InNaSe2 (I-42d) was studied in r2SCAN meta-GGA, where its highest zone-centre vibration of the computed cell equals 217.2 cm⁻¹. MoNbSe3Te (P3m1) was studied in r2SCAN+rVV10, where its density equals 6.740 g/cm³, its mean distance to the nearest neighbour equals 2.601 Å, its lattice constant a equals 3.437 Å, its lattice constant c equals 13.33 Å and its mean distance from the Nb site to its 6 nearest neighbours equals 2.680 Å. Within DFT (PBEsol), Hg4SSeTe2 (I-42m) (uniaxially strained by +2.4% along [110]) is found to have a lowest optical phonon at the zone centre (negative if imaginary) of 17.45 cm⁻¹. AlIn2N4Sc (R3m) was studied in DFT (PBEsol), where its shear modulus (Hill average) equals 118.2 GPa, its Young's modulus (Hill average) equals 297.2 GPa, its elastic constant C11 equals 377.9 GPa, its elastic constant C12 equals 133.4 GPa and its elastic constant C13 equals 100.2 GPa. Within DFT (PBEsol), Ba2F5Fr (I4/mmm) (at the lattice parameters of FrPb2F5) is found to have a lowest optical phonon at the zone centre (negative if imaginary) of -81.52 cm⁻¹, a mean electronic relative permittivity of 2.675, a long-wavelength refractive index (mean over directions) of 1.635 and a birefringence (extraordinary less ordinary index) of -0.024. H6LuRh (R-3m) was studied in DFT (PBEsol), where its volume equals 7.6 Å³/atom. Within rigid-ion Morse (force field), Ge2O6Zr (Cm) (remark: doubtful; without LO-TO splitting) is found to have a highest zone-center phonon of 922 cm-1. Within HISS, Al4GaN5 (Immm) is found to have a calculated band gap of 5.29 eV. Au3Ba (R-3m) was studied in HSE06 hybrid DFT, where its lowest optical phonon at the zone centre (negative if imaginary) equals 38.84 cm⁻¹. Within r2SCAN+SOC, Sn5SeTe4 (R-3m) is found to have a volume of 31.2 Å³/atom. Within DFT-LDA, AgInNi2Sb (P3m1) is found to have a formation energy of -0.16 eV/atom. Within r2SCAN+D3(BJ), β-white P (under 1.5 GPa pressure) is found to have a lattice constant a of 5.299 Å, a lattice constant b of 10.37 Å, a lattice constant c of 10.49 Å, a density of 2.220 g/cm³, a mean distance to the nearest neighbour of 2.184 Å and a shortest distance from P to its first shell of neighbours of 2.181 Å. In the lab, P (P-1) shows a = 5.479, b = 10.786, c = 10.962 Å (on the paper's own axes). In the lab, P (white, β, P-1) at ambient pressure shows a density of 1.88 g/cm³.